Computed values

## LaPd (Cmcm)
r2SCAN results
relative volume increase due to zero-point motion: 0.25 % of volume
volume V at T = 300 K: 25.92 Å³ per atom
crystal density (300 K): 7.86 g/cm³
static-lattice bulk modulus: 70 GPa
bulk modulus (0 K): 69 GPa
bulk modulus (300 K): 67 GPa

## ε-CoSi
r2SCAN results
relative volume increase due to zero-point motion: 0.62 % of volume
volume V at T = 300 K: 10.64 Å³ per atom
crystal density (300 K): 6.79 g/cm³
static-lattice bulk modulus: 245 GPa
bulk modulus (0 K): 239 GPa
bulk modulus (300 K): 234 GPa
measured: density = 6.6 g/cm³ (cubic), bulk modulus = 207 GPa

## cubic CoSe₂
r2SCAN results
relative volume increase due to zero-point motion: 0.51 % of volume
volume V at T = 300 K: 17.21 Å³ per atom
crystal density (300 K): 6.97 g/cm³
static-lattice bulk modulus: 91 GPa
bulk modulus (0 K): 89 GPa
bulk modulus (300 K): 87 GPa
measured: volume = 16.76 Å³/atom (diffraction), density = 7.1618 g/cm³ (300 K)

## α-Ta
r2SCAN results
relative volume increase due to zero-point motion: 0.17 % of volume
volume V at T = 300 K: 18.16 Å³ per atom
crystal density (300 K): 16.55 g/cm³
static-lattice bulk modulus: 201 GPa
bulk modulus (0 K): 200 GPa
bulk modulus (300 K): 198 GPa
measured: volume = 18.01 Å³/atom (diffraction), density = 16.67 g/cm³ (polycrystal, machined from rod), bulk modulus = 200 GPa (300 K)

## B2 Co1 Mo2 (#71)
r2SCAN results
relative volume increase due to zero-point motion: 0.55 % of volume
volume V at T = 300 K: 10.22 Å³ per atom
crystal density (300 K): 8.86 g/cm³
static-lattice bulk modulus: 325 GPa
bulk modulus (0 K): 319 GPa
bulk modulus (300 K): 315 GPa

## FeB-type TiSi (Pnma)
r2SCAN results
relative volume increase due to zero-point motion: 0.60 % of volume
volume V at T = 300 K: 14.89 Å³ per atom
crystal density (300 K): 4.24 g/cm³
static-lattice bulk modulus: 153 GPa
bulk modulus (0 K): 150 GPa
bulk modulus (300 K): 148 GPa
measured: density = 4.21 g/cm³ (X-ray)

## Fe6 Ga6 Sc1 (#71)
r2SCAN results
relative volume increase due to zero-point motion: 0.60 % of volume
volume V at T = 300 K: 14.04 Å³ per atom
crystal density (300 K): 7.26 g/cm³
static-lattice bulk modulus: 121 GPa
bulk modulus (0 K): 117 GPa
bulk modulus (300 K): 113 GPa
measured: volume = 13.99 Å³/atom (diffraction)

## FeB-type LaSi (Pnma)
r2SCAN results
relative volume increase due to zero-point motion: 0.41 % of volume
volume V at T = 300 K: 26.17 Å³ per atom
crystal density (300 K): 5.30 g/cm³
static-lattice bulk modulus: 70 GPa
bulk modulus (0 K): 69 GPa
bulk modulus (300 K): 68 GPa
measured: volume = 25.16 Å³/atom (diffraction), density = 5.43 g/cm³ (X-ray)

## bcc V
r2SCAN results
relative volume increase due to zero-point motion: 0.37 % of volume
volume V at T = 300 K: 13.38 Å³ per atom
crystal density (300 K): 6.32 g/cm³
static-lattice bulk modulus: 192 GPa
bulk modulus (0 K): 190 GPa
bulk modulus (300 K): 187 GPa
measured: volume = 13.89 Å³/atom (diffraction), density = 6 g/cm³ (298 K), bulk modulus = 163 GPa (polycrystal, ultrasonic pulse-echo)

## In3 Ni2 (#164)
r2SCAN results
relative volume increase due to zero-point motion: 0.45 % of volume
volume V at T = 300 K: 17.84 Å³ per atom
crystal density (300 K): 8.60 g/cm³
static-lattice bulk modulus: 109 GPa
bulk modulus (0 K): 107 GPa
bulk modulus (300 K): 102 GPa
measured: volume = 17.65 Å³/atom (diffraction)

## Heusler Co₂FeGa
r2SCAN results
relative volume increase due to zero-point motion: 0.53 % of volume
volume V at T = 300 K: 11.53 Å³ per atom
crystal density (300 K): 8.77 g/cm³
static-lattice bulk modulus: 197 GPa
bulk modulus (0 K): 192 GPa
bulk modulus (300 K): 187 GPa
measured: volume = 11.80 Å³/atom (diffraction)

## Sc4GeTe3 (Cmmm)
r2SCAN results
relative volume increase due to zero-point motion: 0.45 % of volume
volume V at T = 300 K: 24.79 Å³ per atom
crystal density (300 K): 5.32 g/cm³
static-lattice bulk modulus: 68 GPa
bulk modulus (0 K): 67 GPa
bulk modulus (300 K): 65 GPa

## Al3 Fe2 Si1 (#227)
r2SCAN results
relative volume increase due to zero-point motion: 0.73 % of volume
volume V at T = 300 K: 13.03 Å³ per atom
crystal density (300 K): 4.69 g/cm³
static-lattice bulk modulus: 135 GPa
bulk modulus (0 K): 130 GPa
bulk modulus (300 K): 127 GPa

## Co2 Sc3 Si3 (#63)
r2SCAN results
relative volume increase due to zero-point motion: 0.54 % of volume
volume V at T = 300 K: 15.72 Å³ per atom
crystal density (300 K): 4.45 g/cm³
static-lattice bulk modulus: 125 GPa
bulk modulus (0 K): 123 GPa
bulk modulus (300 K): 120 GPa

## ordered Zr₀.₁₂₅Ti₀.₈₇₅N (#225)
r2SCAN results
relative volume increase due to zero-point motion: 0.74 % of volume
volume V at T = 300 K: 9.94 Å³ per atom
crystal density (300 K): 5.62 g/cm³
static-lattice bulk modulus: 287 GPa
bulk modulus (0 K): 280 GPa
bulk modulus (300 K): 276 GPa

## Al1 Co2 Mn1 (#225)
r2SCAN results
relative volume increase due to zero-point motion: 0.63 % of volume
volume V at T = 300 K: 11.48 Å³ per atom
crystal density (300 K): 7.23 g/cm³
static-lattice bulk modulus: 187 GPa
bulk modulus (0 K): 181 GPa
bulk modulus (300 K): 175 GPa